PdNO2F6 [Cmmm, #65]
functional: rev-vdW-DF2
cell volume per atom: 12.6 Å³ per atom

Ca5Ga4Sn [P4/mmm, #123]
functional: r²SCAN
cell volume per atom: 25.1 Å³ per atom

C6H14P4O4Te2 [P-1, #2], +2.4% biaxial strain in the (001) plane
functional: rVV10
cell volume per atom: 14.1 Å³ per atom

Rb2MnBr4 [I4/mmm, #139]
functional: r²SCAN
remark: not the ground state
cell volume per atom: 34.7 Å³ per atom

Li5PTe [P4/mmm, #123]
functional: PBEsol
cell volume per atom: 16.7 Å³ per atom

IrPtSi2 [Pmc21]
functional: HSE06
cell volume per atom: 14.5 Å³ per atom

Ti2IrPtCu2Al2 [P-4m2, #115]
functional: optB88-vdW
cell volume per atom: 14.4 Å³ per atom

Mg3Hg3Se2Te4 [P3m1]
functional: HSE06
cell volume per atom: 32.0 Å³ per atom

Zr3SSe3Te2 [P3m1, #156]
functional: vdW-DF-cx
cell volume per atom: 25.6 Å³ per atom

Ta3O8 [Pmma, #51], +1.5% uniaxial strain along [010]
functional: HSE06
cell volume per atom: 13.5 Å³ per atom
lab value: unstrained Ta3O8 (Pmma): volume 13.02 Å³/atom (diffraction)

Hf2Ni3Si4 [P-3m1, #164]
functional: MACE-MPA-0 (machine-learned potential)
cell volume per atom: 15.3 Å³ per atom

Ti8Ge [I4/mmm, #139]
functional: GFN1-xTB (tight binding)
cell volume per atom: 17.2 Å³ per atom

α-gallium sesquioxide
functional: MACE-MPA-0 (machine-learned potential)
cell volume per atom: 10.0 Å³ per atom
lab value: Ga2O3 (C2/m): volume 10.44 Å³/atom (273 K, diffraction)

1T-TaS2 [P-3m1], -1.5% uniaxial strain along [11-20]
functional: r²SCAN+D3(BJ)
cell volume per atom: 19.2 Å³ per atom
lab value: unstrained TaS2 (Fmm2): volume 35.06 Å³/atom (diffraction)

Mg2Hg2SSe3 [R3m, #160], -0.75% uniaxial strain along [1-100]
functional: HSE06
cell volume per atom: 26.9 Å³ per atom

MnCoPd2Ge8 [I4mm]
functional: PBEsol
remark: not the ground state
cell volume per atom: 15.6 Å³ per atom

Sc2Rh4Ag2B [I4/mmm, #139]
functional: MACE-MPA-0 (machine-learned potential)
cell volume per atom: 15.3 Å³ per atom

Pt2AuSn4 [R-3m]
functional: PBEsol
cell volume per atom: 21.7 Å³ per atom

TaWRhNi5 [Amm2]
functional: r²SCAN+rVV10
cell volume per atom: 12.1 Å³ per atom

post-perovskite Fe2O3 [Cmcm], -0.8% biaxial strain in the (001) plane
functional: r²SCAN
cell volume per atom: 9.5 Å³ per atom
lab value: unstrained Fe2O3 (R-3c): volume 10.06 Å³/atom (diffraction)

Na3VSSe3 [R3m]
functional: HSE12s
cell volume per atom: 43.2 Å³ per atom

RbAsH4 [C2]
functional: r²SCAN
cell volume per atom: 17.7 Å³ per atom

Ta2Co2AlAs [Pmm2, #25]
functional: PBEsol
cell volume per atom: 15.2 Å³ per atom

burnt lime (CaO), +1.2% uniaxial strain along [110]
functional: rigid-ion Morse (force field)
cell volume per atom: 13.7 Å³ per atom
lab value: unstrained CaO (Fm-3m): volume 13.94 Å³/atom (298 K, diffraction)